Simulation summary

Fe2Rh5Ge (space group Pbam) / r²SCAN / formation energy per atom -0.30 eV/atom
Bi8O27Rh8 (space group P-4m2) / r²SCAN / magnetic moment per atom 0.00 μB per atom
(210)-oriented HfNiSi surface (space group Pnma) / the study of adsorption in HSE06+D4 (starting from r2SCAN's structures) / S adsorption energy (HSE06+D4) -2.54 eV
BaUO3 (space group Pnma), (001) surface / r2SCAN+rVV10 / E_surf 0.88 J m-2
(100)-oriented antiperovskite CMgNi3 surface / r²SCAN / hydrogen adsorption energy calculated with the r²SCAN functional -0.69 eV
Cd2ClP3 (space group C2/c) / HSE06 / calculated VBM–CBM gap 1.91 eV [lab value: band gap 1.87 eV (powder)]
HfTe4 (space group P4/mcc) / HSE06 with spin-orbit coupling / decrease in the HSE06 bandgap on including SOC 0.00 eV
O7P2PdZn (space group Imma) / r²SCAN / atomic volume 11.0 A^3/atom
Cs2Hg3Se4 (space group Ibam) / HSE06 / calculated minimum direct band gap 2.28 eV / calculated band-gap energy (incl. SOC) 2.20 eV [lab value: band gap 2.6 eV]
As2MnRu (space group Pmc21), neutral manganese vacancy (V_Mn), Mn-rich conditions / r²SCAN / formation energy 1.18 eV
NbMo2O6 (space group P42/mnm) / r²SCAN / bulk modulus K 225 GPa
(111)-oriented MnNi7 surface (space group Fm-3m) / r²SCAN / E_surf 2.09 J m-2
vasilite (Pd16S7), (111) surface / RPBE / E_surf 0.67 J m-2
N4Sr3W (space group Pmn21) / r²SCAN / atomic volume 19.4 A^3/atom
CaF10Ti2 (space group C2/m) / PBE0 / atomic volume 16.6 A^3/atom
CeHf7O16 (space group Fm-3m) / r2SCAN0 / atomic volume 10.9 A^3/atom